Computed values

Calculations on Al1 Na1 S4 Si1 (I-4) with MS0 yield a volume of 24 Å³ per atom.
With PBEsol+DMFT, we obtain for Ag1 La4 Ni8 Pt1 Sb6 (I-42m) a largest lasting moment of a d shell in the paramagnet of 0.084 μB, a largest instantaneous moment of a d shell of 0.973 μB and a mass enhancement of the quasiparticles of 1.266.
Calculations on In1 Te4 Ti2 (P2/m) with r²SCAN yield a volume of 31 Å³ per atom.
With HSE06, we obtain for Al1 In2 Sb3 (Imm2) (+1% uniaxial deformation along [100]) a calculated band gap of 0.0 eV.
With r²SCAN, we obtain for Ge4 Pb1 (R-3m) a density of 6.359 g/cm³, a mean distance to the nearest neighbour of 2.513 Å, a lattice constant a of 3.926 Å, a lattice constant c of 58.43 Å and a mean distance from the Pb site to its 4 nearest neighbours of 3.472 Å.
Calculations on Lu1 Na1 Te2 (P6$_{3}$/mmc) with CAM-B3LYP+SOC yield a calculated band gap of 4.2 eV.
With PBEsol, we obtain for Sr2Ta2O7 (Cmc21) (-0.75% uniaxial strain along [010]) a calculated smallest direct gap of 2.905 eV. As measured, unstrained Sr2Ta2O7 (Cmcm) has a band gap of 4.6 eV.
Calculations on Fe3 Ir4 V1 (I4/mmm) with PET-OMat-S (machine-learned potential) (remark: not the ground state; doubtful: it relaxed to a cell whose proportions differ from the given one's by over 8%) yield a shear modulus (Hill average) of 130.6 GPa, a Young's modulus (Hill average) of 306.4 GPa, an elastic constant C11 of 265.2 GPa, an elastic constant C12 of 73.01 GPa, an elastic constant C13 of 111.5 GPa and an elastic constant C33 of 290.7 GPa.
With PET-OMat-S (machine-learned potential), we obtain for Co2 Pd1 Pt1 Sn2 (P3m1) a lowest optical phonon at the zone centre (negative if imaginary) of 62.29 cm⁻¹.
With r²SCAN, we obtain for Bi1 H1 In1 Rb1 (R3m) a calculated band gap of 0.2 eV.
Calculations on Ga2 Mn2 Si1 (P-3m1) (biaxial ε$_{∥}$ = -1%, (0001) plane) with PBEsol yield an energy relative to the unstrained cell of 3.244 meV/atom and a mean in-plane stress, positive in tension of -3.601 GPa.
Calculations on C2 Fe2 Sm1 (I4/mmm) with optPBE-vdW yield a density of states within about 0.2 eV of the Fermi level of 1.627 states/eV per atom, a spin polarisation near the Fermi level of 62.46 % and a largest spin moment on one atom of 5.414 μB.
With PET-OMat-S (machine-learned potential), we obtain for Fe1 P2 Sr1 V1 (I-4m2) a bulk modulus of 72 GPa.
With PET-MAD-S 1.6+D3(BJ) (machine-learned potential), we obtain for CSe2 (P42/mnm) (at 2 GPa, started as P41212) an enthalpy relative to the P42/mnm structure of -21.81 meV/atom.
With HSE06+D3, we obtain for thiourea (CH$_{4}$N$_{2}$S) (Pnma) a calculated band gap of 4.6 eV.
With r²SCAN+D3(BJ)-ATM, we obtain for Ti4Pd3Au (Pm) (on the lattice of Zr4Pd3Au) a density of states within about 0.2 eV of the Fermi level of 1.113 states/eV per atom.
Calculations on Al1 V2 (I4/mmm) with SOGGA yield an elastic Debye temperature of 606.4 K.
Calculations on Hf1 Ta2 Zn3 (P4/mmm) with PET-OMat-S (machine-learned potential) (remark: without LO-TO splitting) yield a top optical phonon of 205 cm⁻¹.
With BEEF-vdW, we obtain for Co3 Pd2 (P4/mmm) (constrained to the Co$_{3}$Ni$_{2}$ lattice) a net moment of 1.1 μB per atom.
Calculations on Be2 Hf1 (P6/mmm) (+0.75% uniaxial deformation along [11-20]) with PET-MAD-S 1.6 (machine-learned potential) yield a lowest optical phonon at the zone centre (negative if imaginary) of 381.6 cm⁻¹.
Calculations on Cd4 Hg1 O5 (I4/m) with r²SCAN yield a volume of 13 Å³ per atom.
Calculations on Al1 B2 La1 O6 (R-3) with MACE-MPA-0 (machine-learned potential) yield a lowest optical phonon at the zone centre (negative if imaginary) of 84.77 cm⁻¹.
Calculations on Ir5Au (Cmmm) with SevenNet-l3i5 (machine-learned potential) yield a lowest optical phonon at the zone centre (negative if imaginary) of 30.37 cm⁻¹.
Calculations on Zr2TiAg3 (P4/mmm) with WC (remark: doubtful) yield a net moment of 0.1 μB per atom.